DFT results

Al2GaP3(100) surface in #119, 3.9 Å thick layer by HSE06@PBE => ionization potential 6.40 eV
Ti3CN2(100) surface in #12, 13.5 Å thick layer by DFT-PBEsol => surface energy 3.54 J/m²
Al2NP in P-4m2, (100) surface, 12.4 Å film by PBEsol+D3 => electron affinity 4.22 eV
WTi3O8 in Cmmm, neutral O vacancy (site 3 of 3), 24-atom cell, from the pure elements by PW91 => defect formation energy 5.54 eV
GeSi3O8(010) surface in #71, 9.0 Å thick layer by DFT-PBEsol => calculated band gap 3.04 eV
Si2CGe in #160 by DFT-PBEsol => density of states within about 0.4 eV of the Fermi level 0.205 states/eV per atom
Al11La3 in #12, neutral La vacancy defect (site 2 of 2), periodic cell with 28 atoms by DFT (r2SCAN) => density of states within about 0.4 eV of the Fermi level 0.342 states/eV per atom
NiHfSi2(100) surface in #31, 5.7 Å thick layer by DFT-PBEsol => mean distance to the nearest neighbour 2.425 Å, distance between the film's outermost nuclei 4.138 Å, shortest distance between two atoms 2.286 Å
Hg2MgSeTe2 in #156 by PBE+D3(BJ) => calculated gap between filled and empty levels 0.000 eV
HgCd2SeTe2(11-20) surface in #156, 4.5 Å thick layer by hybrid DFT (HSE06) => calculated smallest direct gap 2.452 eV
Ti2Ag2SiGe(100) surface in #31, 5.7 Å thick layer by DFT (LDA) => work function 4.62 eV
AlGa in #39 by DFT-PBE => energy of formation 0.08 eV per atom
ZnCd2MgS4 in #156, neutral S vacancy defect (next to 1 Cd and 3 Mg), 32-atom supercell, elemental reference states by AM05 (remark: doubtful: it includes the strain energy of another functional's geometry) => defect formation energy 3.35 eV
WMoO6 in #99 by DFT (r2SCAN) => calculated band gap 0.48 eV
GaAlN2 in P4/mmm, (110) surface, 16.6 Å film by DFT-PBEsol => surface energy 1.24 J/m²
BiSb3S2Te4 in #8, neutral S-on-Te antisite (site 3 of 4), periodic cell with 30 atoms by HSE06@PBE => calculated widest gap near the Fermi level 0.613 eV, calculated gap between filled and empty levels 0.613 eV
CrAlO2Cl2 in Pmm2, N substituting for O (site 2 of 2), 12.5% N by vdW-DF-C09 => net spin moment of the cell 11 μB, largest spin moment on one atom 2.744 μB
AlIn2P3 in #44 by PBE+D3(BJ) => calculated smallest direct gap 1.581 eV
Ga2SeS in #186, two-dimensional structure, 3-layer slab by DFT-PBE (remark: doubtful) => electron affinity 4.50 eV
Hg3S2Te in #156 by PBE+D3(BJ) (remark: doubtful: it includes the strain energy of another functional's geometry) => energy of formation -0.12 eV per atom
LuSi2NbO8 in #119 by WC (remark: doubtful: it includes the strain energy of another functional's geometry) => energy of formation -2.95 eV per atom
Co4PdPtNi8 in P2/m by EAM (force field) => shear modulus (Hill average) 67.48 GPa, Young's modulus (Hill average) 179.7 GPa, highest zone-centre vibration of the computed cell 308.6 cm⁻¹, energy of mixing from Co2PdNi4 and Co2PtNi4 in the R-3m structure 8.005 meV/atom, Poisson's ratio (Hill average) 0.331, longitudinal speed of sound in a polycrystal 5.099 km/s
Ge3Si3N8 in P31c, Al substituting for Si, 1 in 6 by PBE+D3(BJ) (remark: doubtful: it includes the strain energy of another functional's geometry) => substitution energy 1.46 eV
fcc Rh by DFT (r2SCAN) => Poisson's ratio (Hill average) 0.256, longitudinal speed of sound in a polycrystal 6.355 km/s, transverse speed of sound in a polycrystal 3.639 km/s, elastic Debye temperature 502.8 K [expt.: Poisson's ratio = 0.26 (polycrystal, 295 K), longitudinal speed of sound = 6 km/s, transverse speed of sound = 3.64 km/s (polycrystal), Debye temperature = 480 K (0 K)]